Simulation summary

hafnium nickel tin (space group No. 194)
functional: r²SCAN-L
density of states within about 0.2 eV of the Fermi level: 0.862 states/eV per atom

Li3AgCl4 (space group No. 160), ε_biax = +2% in the (0001) plane
functional: GW (G₀W₀@HSE06)
calculated smallest direct gap: 5.537 eV

KBaSb (space group No. 194)
functional: HSE06
energy of formation: -0.79 eV/atom

ordered Ge0.125Si0.875 (space group No. 8), ε_biax = -1.6% in the (001) plane
functional: r²SCAN
lowest optical phonon at the zone centre (negative if imaginary): 96.47 cm⁻¹

zinc-blende AlAs (space group F-43m), +3% uniaxial strain along [110], other dimensions held
functional: PBEsol
remark: without LO-TO splitting
top optical phonon: 345 cm-1
experimental value: unstrained AlAs (zinc blende, F-43m): highest zone-centre phonon 363 cm⁻¹ (Raman)

AlInV2O8 (space group No. 12)
functional: PET-OMAD-S+D3(BJ) (machine-learned potential)
bulk modulus: 94 GPa

Ga5AlN6 (space group No. 65), ε_biax = +2% in the (001) plane
functional: PBEsol
remark: without LO-TO splitting
top optical phonon: 619 cm-1

Sc8Si3C3 (space group No. 5)
functional: r²SCAN
mean distance from C to its 4 nearest neighbours: 2.317 Å
mean distance from Si to its 4 nearest neighbours: 2.655 Å

Cu2CdSiSe2Te2 (space group No. 5)
functional: HSE06
mean distance from Se to its 4 nearest neighbours: 2.476 Å

Mo4C3 (space group No. 160)
functional: r²SCAN
phonon-limited resistivity at 300 K: 52.4 μΩ cm

SnPb3O6 (space group No. 146)
functional: SevenNet-0 (machine-learned potential)
volume: 18.9 Å³/atom

CsRb3K2As2 (space group No. 156), uniaxially strained by +1% along [0001]
functional: r²SCAN
remark: without LO-TO splitting
top optical phonon: 128 cm-1

AgCuAl2O4 (space group P-6m2), +1% biaxial strain in the (0001) plane
functional: HSE06
calculated band gap: 2.49 eV

Y2WMo (space group P4mm)
functional: HSE06
calculated band gap: 0.00 eV

RbAuSe2O8 (space group No. 2)
functional: r²SCAN
lowest optical phonon at the zone centre (negative if imaginary): 41.07 cm⁻¹
mean electronic relative permittivity: 3.216
long-wavelength refractive index (mean over directions): 1.793

Ga3ScO6 (space group R-3)
functional: r²SCAN+D3(BJ)
remark: without LO-TO splitting
top optical phonon: 751 cm-1

ordered Sr0.5Ca0.5Au (space group No. 38)
functional: r²SCAN
energy of formation: -0.83 eV/atom

WTiSe3Te (space group No. 156), ε_biax = -3% in the (0001) plane
functional: rVV10
volume: 22.2 Å³/atom

Al2NP (space group No. 31), ε_biax = +1.5% in the (001) plane
functional: evGW0@r²SCAN
calculated band gap: 1.56 eV

MgVPO2F8 (space group No. 8)
functional: r²SCAN+D3(BJ)
energy of formation: -2.88 eV/atom

InGa2Zn (space group No. 166)
functional: r²SCAN
density of states within about 0.2 eV of the Fermi level: 0.342 states/eV per atom
mean Fermi velocity: 13.89 10⁵ m/s
Drude plasma energy (mean over directions): 10.17 eV
Drude plasma energy (in the basal plane): 10.75 eV
Drude plasma energy (along c): 8.893 eV
resistivity times mean free path, ρλ (mean over directions): 7.498 10⁻¹⁶ Ω m²

NbReS3Se (space group No. 156)
functional: rVV10
lowest optical phonon at the zone centre (negative if imaginary): 26.71 cm⁻¹

Lu3Zn2Ga (space group No. 123)
functional: PBEsol
energy of formation: -0.42 eV/atom

ordered HgS0.5Te0.5 (space group No. 115), ε_biax = +2% in the (001) plane
functional: CHGNet 0.3.0 (machine-learned potential)
volume: 31.7 Å³/atom